DFT results

HISS predicts that Pd-site Li in trigonal Ni1 Pd1 Sr6 in P-31c, no. 163 (1 in 4) (remark: doubtful: the moment doesn't fit the electron count, so bands are partly filled on this k-mesh) has a calculated energy gap between occupied and unoccupied states of 0.000 eV, a total spin magnetic moment of the cell of 2.5 Bohr magnetons and a largest on-site spin moment of 0.351 Bohr magnetons.
r²SCAN+rVV10 predicts that Sn substituting for Al in Co2FeAl in Fm-3m (1 in 8) (remark: doubtful) has a DOS within ~0.4 eV of EF of 0.307 states/eV per atom and a spin polarisation near the Fermi level of 16.30 %.
rev-vdW-DF2 gives substitutional Zr (14-fold site) in omega-phase titanium (1 in 36) a DOS within ~0.4 eV of EF of 1.201 states/eV per atom.
PET-OMat-S (machine-learned potential) predicts that B35 iron monogermanide has a volume per atom of 14.4 A^3/atom. In experiments on FeGe (P213), the volume is 12.89 Å³/atom (diffraction).
rev-vdW-DF2 predicts that tetragonal Cu1 Ta1 Zn2 in P4mm, no. 99 has a DOS within ~0.2 eV of EF of 0.408 states/eV per atom and an average electron speed at the Fermi level of 6.385 10⁵ m/s.
PBEsol gives S substituting for N (4-fold site) in Li3H3N2 in Pm (1 in 8) a calculated energy gap between occupied and unoccupied states of 0.000 eV.
LDA predicts that S-site Se in orthorhombic Rb2 S4 Zn3 in Ibam, no. 72 (1 in 16) (remark: doubtful: it includes the strain energy of another functional's geometry) has a substitutional energy of 0.47 eV.
PBEsol gives Pt3S2Se2Te2 in Cm a Debye characteristic temperature from elastic data of 238.1 K.
r2SCAN gives rhombohedral Ni3 Sn2 Zr2 in R3m, no. 160 a cell length a of 4.375 Å, a lattice parameter c of 21.55 Å, a density of 8.314 g/cc, an avg. NN distance rNN of 2.647 Å and a minimum nearest-neighbour distance of 2.613 Å.
r2SCAN predicts that hexagonal Bi1 N2 Sn1 Ti4 (11-20) in P-6m2, no. 187 (8.0 Å film) has an E_surf of 1.31 J m-2.
DD-r²SCANH predicts that a neutral Ti vacancy (site 1 of 2) in monoclinic Hf1 O8 Si1 Ti2 in P2, no. 3 (24-atom cell) has a calculated energy gap between occupied and unoccupied states of 1.840 eV, a total spin magnetic moment of the cell of 4 Bohr magnetons and a largest on-site spin moment of 0.737 Bohr magnetons.
HSEsol gives monoclinic Br4 K2 Sn1 (100) in C2/m, no. 12 (12.4 Å film) a calculated E_gap of 3.50 eV.
PBEsol predicts that rhombohedral Er1 O2 Rb1 (11-20) in R-3m, no. 166 (6.9 Å film) has a largest on-site spin moment of 2.851 Bohr magnetons.
r²SCAN+SOC gives tetragonal Pb1 Se2 Sr1 (110) in P4/mmm, no. 123 (18.4 Å film) a valence band maximum below the vacuum level of 4.36 eV.
PET-OMat-S (machine-learned potential) gives Mn4GaC2As in P-6m2 a volume per atom of 11.4 A^3/atom.
r2SCAN predicts that Si-site Rh in tetragonal yttrium disilicide (1 in 20) has a cell length a of 4.070 Å, a lattice parameter c of 13.87 Å, an avg. dopant–NN distance (3 neighbors) of 2.263 Å and a ΔV/V (per-atom volumes) of -0.024 %.